DFT results

MACE-MPA-0 (machine-learned potential) run on cubic perovskite NiKF3 (No. 221) finished: volume per atom = 13.5 Å³/atom
r2SCAN+rVV10 run on NbMo2TiS8 (No. 156), -3% uniaxial deformation along [1-100] finished: calculated band gap = 0.00 eV
DFT (PBE) run on Ca5Fe2Sb6 (Pbam) finished: formation energy = -0.57 eV atom⁻¹
PET-MAD-S 1.6+D3(BJ) (machine-learned potential) run on AgNO2 (No. 44) finished: lowest ω_opt(Γ) (< 0 if imaginary) = 57.56 1/cm
AM05 run on cubic perovskite ZnKF3 (No. 221) finished: calculated minimum direct band gap = 5.153 eV
DFT (PBEsol) run on layered perovskite Sr2MoO4 (I4/mmm) finished: cell parameter a = 3.876 Å, unit-cell edge length c = 12.81 Å, mass per unit volume = 5.785 g/cm3, average distance from each atom to its closest neighbor = 2.115 Å, minimum first-shell distance around O = 1.938 Å, longest O–X distance (X = first-shell neighbor) = 2.097 Å [measured: a = 3.918, c = 12.854 Å (powder X-ray diffraction)]
DFT (PBE) run on Na2Si2O5 (No. 123), +1% (100) biaxial strain finished: volume per atom = 9.9 Å³/atom [measured: unstrained Na2Si2O5 (P21/c): volume 13.09 Å³/atom (diffraction)]
DFT (PBEsol) run on α-Si3N4 (P31c) finished: lowest ω_opt(Γ) (< 0 if imaginary) = 190.9 1/cm, average electronic part of the relative permittivity = 4.330 [measured: Si3N4 (amorphous): electronic permittivity 4.2]
DFT (PBE) run on EuRu2Ge2 (I4/mmm) finished: largest on-site spin moment = 6.463 μ_B
DFT (PBEsol) run on Cr2Ti3N5 (No. 12) finished: net spin moment = 0.39 μB/atom
DFT (PBEsol) run on Nb2HfN3 (No. 71), in the HfZr2N3 lattice finished: near-Fermi-level density of states (DOS, window half-width ≈ 0.2 eV) = 0.326 states/eV per atom
DFT (PBE) run on Ti5SiN8 (No. 216), -2% (001) biaxial strain finished: calculated minimum direct band gap = 0.326 eV